First-principles data

1. IrPd₂Al₂Bi (I4/mmm, No. 139): DFT (r2SCAN) volume 17.2 Å³ per atom
2. Sr2N (R-3m): r²SCAN+rVV10 volume 29.3 Å³ per atom
3. TlBiTiO4 (P21/c): DFT (r2SCAN) volume 15.4 Å³ per atom
4. Ba4WN4 (C2/c): DFT (r2SCAN) volume 22.6 Å³ per atom
5. BaZrO₃ (P6₃/mmc, No. 194): DFT (r2SCAN) volume 15.5 Å³ per atom; vs experimental value: BaZrO3 (Pm-3m): volume 14.73 Å³/atom (diffraction)
6. Zr3Ni6Al2 (Im-3m): DFT (r2SCAN) volume 14.2 Å³ per atom
7. NaMnSi₂O₆ (C2/c, No. 15): DFT (r2SCAN) volume 10.6 Å³ per atom; vs experimental value: volume 10.60 Å³/atom (diffraction)
8. Cs₂Te₂ (Cmce, No. 64): r²SCAN+rVV10 volume 48.4 Å³ per atom
9. Cu₃As (P6₃cm, No. 185): DFT (r2SCAN) volume 13.3 Å³ per atom; vs experimental value: Cu3As (P-3c1): volume 13.48 Å³/atom (diffraction)
10. Bi₂₃MoSbAs₇Se₂₄ (Cm, No. 8): r²SCAN+rVV10 volume 29.7 Å³ per atom
11. PdGe₂ (Fm3̄m, No. 225): DFT (r2SCAN) volume 18.1 Å³ per atom
12. LiLa2S3 (P-3m1): DFT (r2SCAN) volume 23.9 Å³ per atom
13. Ag₇ZnGa₇RhTe₄S₁₂ (P1, No. 1): DFT (r2SCAN) volume 22.9 Å³ per atom
14. Y3Ni2RhSb3 (P3m1): DFT (r2SCAN) volume 21.8 Å³ per atom
15. Ni₃Cr₂Te₄ (P4₂/m, No. 84): DFT (r2SCAN) volume 20.0 Å³ per atom
16. BiNiSe (Pmn21): r²SCAN+rVV10 volume 20.5 Å³ per atom
17. FeCoB (Ima2): DFT (r2SCAN) volume 8.8 Å³ per atom
18. Cs2AgLaCl6 (Fm-3m): r²SCAN+rVV10 volume 32.2 Å³ per atom
19. KZn2ScSe4 (P-3m1): hybrid DFT (HSE06) volume 24.9 Å³ per atom
20. MgZr₄O₉ (I4̄, No. 82): DFT (r2SCAN) volume 11.5 Å³ per atom
21. ThGa4 (P6/mmm): DFT (r2SCAN) volume 21.7 Å³ per atom
22. LaCu₅Sn (Pnma, No. 62): DFT (r2SCAN) volume 16.1 Å³ per atom
23. BaCu₂SnS₄ (I222, No. 23): DFT (r2SCAN) volume 24.4 Å³ per atom
24. ZnO (Pbca): hybrid DFT (HSE06) volume 12.5 Å³ per atom; vs experimental value: ZnO (P63mc): volume 11.90 Å³/atom (298 K, diffraction)